GGA-PBEsol run on LiScSTe (Cc) finished: volume per atom = 27.0 Å^3/atom
PET-OMat-S (machine-learned potential) run on Fe2Zn2OSe3 (C222) (remark: doubtful: the cell isn't fully relaxed) finished: volume per atom = 19.6 Å^3/atom
SCAN run on α-PbO2 (Pbcn), -0.5% uniaxial strain along [100] finished: volume per atom = 13.8 Å^3/atom; vs expt.: unstrained PbO2 (Pbcn): volume = 13.49 Å³/atom (diffraction)
r²SCAN run on CuBiW2O8 (P1) finished: volume per atom = 13.3 Å^3/atom; vs expt.: volume = 13.12 Å³/atom (diffraction)
r²SCAN run on RbTlInNbTe4 (I222) finished: volume per atom = 38.2 Å^3/atom
r²SCAN run on A15 V3Ir, (111) in-plane biaxial strain of +2.4% finished: volume per atom = 13.8 Å^3/atom; vs expt.: unstrained V3Ir (Pm-3n): volume = 13.70 Å³/atom (diffraction)
HSE run on ScPdCuSn (F-43m) finished: volume per atom = 17.0 Å^3/atom
HSE run on Sr5CaMg2Ag4 (I4/mmm) finished: volume per atom = 32.3 Å^3/atom